Computed values

compound  space group  case  functional  remark  result  experiment
GaS  -  nanosheet  PET-OMAD-S (machine-learned potential)  -  mean in-plane stiffness (2D Young's modulus) 78.79 N/m  -
TaRu  P4/mmm  -  PW91  -  average volume per atom 16.1 Å³/atom  volume 15.37 Å³/atom (diffraction)
trigonal In3GaSe3S  P3m1, #156  at 2 GPa  r2SCAN+rVV10  without LO-TO splitting  highest-frequency Γ mode without LO–TO splitting 291 cm^-1  -
Sc3Co2Si3  Cmcm  at 2.5 GPa  DFT-PBEsol  -  calculated bandgap energy 0.00 eV  -
orthorhombic Ti5Nb  Pmmm, #47  +2.4% biaxial strain in the (010) plane, other dimensions held  optB88-vdW  doubtful  strain energy per atom 16.03 meV/atom  -
SnGe2Te3  Cm  -3% biaxial strain in the (100) plane, other dimensions held  DFT-PBE  doubtful  strain energy per atom 18.64 meV/atom  -
Fe7Co  Cmmm  -  DFT-PBEsol  -  E_f 0.00 eV/atom  -
orthorhombic CoPt2Si6  Immm, #71  -  PET-OMat-S (machine-learned potential)  -  E_f -0.45 eV/atom  -
cubic PtPdSi  F-43m, #216  +3% biaxial strain in the (001) plane  DFT (LDA)  -  calculated bandgap energy 0.00 eV  -
As2OTe2  P4/nmm  at 4 GPa  PBE+D3(BJ)  -  relative volume change -5.667 %  -
cubic BaSrHf2O6  Fm-3m, #225  -  DFT-PBEsol  -  E_f -3.44 eV/atom  -
NbAsBr  -  sheet  DFT-PBEsol  doubtful  E_vac − E_F 4.06 eV  -
β-MnO2  P42/mnm  -1.5% biaxial strain in the (100) plane  DFT-PBEsol  -  cell parameter along the c axis 2.804 Å; ρ 5.317 g/cc; average nearest-neighbor distance 1.867 Å; smallest first-neighbour distance of manganese 1.867 Å; longest Mn–neighbour distance in the first coordination sphere 1.885 Å; strain perpendicular to the (100) plane 2.099 %  unstrained MnO2 (pyrolusite (β, rutile type), P42/mnm): a = 4.39, c = 2.87 Å; unstrained MnO2 (pyrolusite, P42/mnm): density 5.026 g/cm³ (specific gravity)
L10 FePt  -  -  DFT-PBEsol  -  electronic density of states near the Fermi level (within about 0.2 eV) 0.644 states/eV per atom; mean Fermi speed 5.069 10⁵ m/s; spin polarization around the Fermi energy -35.53 %; maximum site-projected spin moment 2.851 μB  ordered moment 2.8 μB (for Fe, by neutron diffraction, on a bulk sample)
NiO8Cl2  -  nanosheet  DFT-PBEsol  -  VBM depth below vacuum 7.78 eV  -
NiWO4  P2/c  -  DFT-r2SCAN  -  magnetic moment per atom 0.00 μB per atom  -